Computed values

Crystal & Symmetry & System & Functional & Remark & Result & experiment \\
\hline
Mg$_{3}$ZnO$_{4}$ & Imm2 & -2% uniaxial strain parallel to [100] & rSCAN & - & calculated minimum direct energy gap 3.285 eV & - \\
InScAl$_{2}$O$_{6}$ & Imm2 & - & DFT (PBEsol) & without LO-TO splitting & highest phonon wavenumber at q = 0 (without LO–TO splitting) 736 cm-1 & - \\
BiSbTe$_{3}$ & P2$_{1}$/m & - & PET-OMAD-S+D3(BJ) (machine-learned potential) & - & VRH shear modulus G 20.23 GPa; modulus of elasticity (Hill average) 52.71 GPa; Poisson's ratio (Hill) 0.303 & - \\
Ga$_{4}$AlAsPSb$_{3}$ & Cm & under uniaxial strain of +3% in the [001] direction, other dimensions fixed & PBE+D4 & doubtful: it includes the strain energy of another functional's geometry & energy relative to the unstrained structure 17.53 meV/atom & - \\
WSSe & P3m1 & ε$_{biax}$ = +2.4% in the (0001) plane, all other strains zero & SevenNet-0+D3(BJ) (machine-learned potential) & - & energy relative to the unstrained structure 16.84 meV/atom; mean in-plane stress σ$_{∥}$ (positive = tensile) 5.675 GPa & - \\
ZnCd$_{3}$Se$_{4}$ & P$\bar{4}$3m & - & DFT (PBEsol) & - & bulk elastic modulus 55 GPa & - \\
Pt & - & - & EAM (force field) & - & VRH shear modulus G 62.11 GPa; modulus of elasticity (Hill average) 173.5 GPa; elastic constant C$_{11}$ 341.8 GPa; elastic constant C$_{12}$ 250.0 GPa; elastic constant C$_{44}$ 76.06 GPa & shear modulus 64 GPa (fcc), Young's modulus 172 GPa (in tension), C11 347 GPa (cubic, single crystal, 298 K), C12 251 GPa (fcc), C44 76.5 GPa (fcc) \\
YIn$_{3}$Te$_{4}$ & I422 & - & DFT (PBE) & - & volume per atom 29.7 A^3/atom & - \\
Bi2SeTe2 & - & sheet & DFT (PBEsol) & - & valence band maximum below the vacuum level 5.42 eV & - \\
InAlPSb & Pmm2 & under uniaxial strain of +2.4% in the [001] direction, other dimensions fixed & PBEsol+D3(BJ) & without LO-TO splitting & highest phonon wavenumber at q = 0 (without LO–TO splitting) 379 cm-1 & - \\
Ge5Se2Te3 & R-3m & - & DFT (PBEsol) & - & volume per atom 24.0 A^3/atom & - \\
tetragonal Cu$_{2}$CdGeSe$_{4}$ & - & biaxially strained by -1.5% in the (110) plane & PET-OMAD-S (machine-learned potential) & - & energy relative to the unstrained structure 3.306 meV/atom; mean in-plane stress σ$_{∥}$ (positive = tensile) -1.563 GPa & - \\
rock-salt InN & Fm-3m & - & SCAN & - & volume per atom 12.5 A^3/atom & InN (P63mc): volume 15.39 Å³/atom (diffraction) \\
WNb$_{2}$C$_{3}$ & P$\bar{3}$m1 & ε$_{biax}$ = +2% in the (0001) plane, all other strains zero & PET-OMAD-S (machine-learned potential) & - & energy relative to the unstrained structure 16.71 meV/atom; mean in-plane stress σ$_{∥}$ (positive = tensile) 12.09 GPa & - \\
CsRbPb$_{2}$Cl$_{6}$ & P4/mmm & - & PET-OMat-S+D3(BJ) (machine-learned potential) & without LO-TO splitting & highest phonon wavenumber at q = 0 (without LO–TO splitting) 251 cm-1 & - \\
MnP-type FeP & Pnma & biaxially strained by +3% in the (010) plane & DFT (PBEsol) & - & maximum local spin moment 0.627 μ_B; energy relative to the unstrained structure 25.88 meV/atom; mean in-plane stress σ$_{∥}$ (positive = tensile) 12.40 GPa & unstrained FeP (Pnma): ordered moment 0.4 μB (for Fe, roughly, by neutron diffraction) \\